| crystal | space group | system | method | atomic volume [Å^3/atom] | lab value |
|---|---|---|---|---|---|
| Ba2UMgS6 | Fm-3m | - | SevenNet-l3i5 (machine-learned potential) | 26 | - |
| CrNi3Se2S2 | Cmm2 | - | SevenNet-l3i5 (machine-learned potential) | 18 | - |
| PbSnO3 | R-3, #148 | P = 10 GPa | HSE06 | 15 | PbSnO3 (Fd-3m) at ambient pressure: volume 15.39 Å³/atom (diffraction) |
| ZrAu4 | I4/m, #87 | - | EAM (force field) | 19 | - |